Simulation summary

Compound, Symmetry, System, Method, Result, lab value
ordered BaZr0.5Ti0.5O3, P4/mmm, -, LAK, theoretical E_gap 2.96 eV, "BaZr0.5Ti0.5O3 (alloy, Pm-3m): band gap 3.3 eV (diffuse reflectance)"
Ga2Al2N3As, P3m1, "+3.6% shear, axes [0001] and [1-100]", SevenNet-0 (machine-learned potential), strain energy E_s 1.884 meV/atom; shear stress τ 1.249 GPa, -
HfSiO4, Cmmm, -, GGA-PBEsol, Debye temperature Θ_D from the average sound velocity 661.7 K, -
selenium (Se), P3121, +2% [11-20] uniaxial strain, DFT-LDA, direction-averaged hole mass m_h (harmonic mean) 0.175 m_e; strain energy E_s 0.764 meV/atom; uniaxial normal stress (compression negative) 0.552 GPa, "unstrained Se (trigonal, P3121): hole mass 1.4 m_e (density-of-states)"
Ba2TiSnO6, P4/mmm, +1% uniaxial strain along [100], rigid-ion Morse (force field), atomic volume 13.5 Å3/atom, -
Na6CO, P-6m2, -, MACE-MPA-0 (machine-learned potential), atomic volume 18.9 Å3/atom, -
hexagonal potassium antimonide, -, -, PET-MAD-S 1.6 (machine-learned potential), atomic volume 43.2 Å3/atom, volume 42.02 Å³/atom (diffraction)
Y2GaIn2As, Amm2, pressure: 1.5 GPa, GGA-PBE, atomic volume 22.9 Å3/atom, -
Ti2N2O, Cmc21, +1% uniaxial strain along [100], GGA-PBEsol, strain energy E_s 0.526 meV/atom; uniaxial normal stress (compression negative) 1.077 GPa, -
MoReSe4, -, "2D sheet, in-plane uniaxial ε = +1.6%, ⊥ shortest lattice translation", GGA-PBEsol, N(E) within ~0.2 eV of E_F 0.478 states/eV per atom, -
antimony (Sb), P6/mmm, -, PET-OMAD-S (machine-learned potential), G_VRH 14.62 GPa; polycrystalline Young's modulus (Hill) 40.79 GPa; elastic constant C11 96.49 GPa; elastic constant C12 76.76 GPa; elastic constant C13 23.45 GPa; elastic constant C33 142.3 GPa, "Sb (R-3m): Young's modulus 77.9 GPa (298 K); Sb (trigonal, R-3m): shear modulus 20 GPa"
CoNiSi4, P4/mmm, -0.8% [100] uniaxial strain, GFN1-xTB (tight binding), atomic volume 14.2 Å3/atom, -